DFT results

We ran WC on monoclinic ordered Sn₀.₇₅Ge₀.₂₅Se₂ [C2, no. 5] and found that its average electron effective mass is 0.16 mₑ.

When tetragonal PtNbTa₂ [P4/mmm, no. 123] is calculated with HSE06, the formation energy from the elements is -0.40 eV atom⁻¹.

When tetragonal GaSc₂N₃ [I4/mmm, no. 139] (at p = 9 GPa) is calculated with HSE06, the cell length a is 3.098 Å, the lattice parameter c is 13.01 Å, the density ρ is 5.365 g/cc, the mean nearest-neighbour distance is 2.122 Å, the shortest N–X distance (X in the first shell) is 2.121 Å and the longest N bond length in the first coordination shell is 2.258 Å.

We ran PET-OMAD-S (machine-learned potential) on ScGa2 [Cmcm] (remark: without LO-TO splitting) and found that its ω_max(Γ) is 264 cm⁻¹.

We ran PET-MAD-S 1.6 (machine-learned potential) on orthorhombic PdLa₂Ge [Amm2, no. 38] and found that its formation energy from the elements is -0.91 eV atom⁻¹.

We ran r2SCAN on orthorhombic SnHfS₄ [Pnc2, no. 30] and found that its average electron effective mass is 0.25 mₑ.

We ran optB88-vdW on rhombohedral ordered Ga₀.₅Al₀.₅N [R3m, no. 160] (+1.2% (0001) biaxial strain) and found that its strain energy is 4.337 meV per atom and its half-trace of the in-plane stress tensor (compression negative) is 5.204 GPa.

We ran r2SCAN+rVV10 on Hf6NbCr2In3 [Cmmm] and found that its formation energy from the elements is -0.09 eV atom⁻¹.

We ran PET-OMat-S (machine-learned potential) on B3 BeS (+3% (001) biaxial strain) and found that its atomic volume is 15.0 Å³/atom.

When PdCu4 [I4/m] (+2.25% uniaxial strain along [001]) is calculated with HSE12s, the atomic volume is 12.8 Å³/atom. Experimentally, unstrained PdCu4 (P42/m) has a volume of 12.44 Å³/atom (diffraction).

We ran LDA on Cd3PbSTe3 [P3m1] and found that its average electron effective mass is 0.25 mₑ.

When monoclinic Al₂SeSCl₂ [Pm, no. 6] is calculated with PET-OMAD-S+D3(BJ) (machine-learned potential), the atomic volume is 23.2 Å³/atom.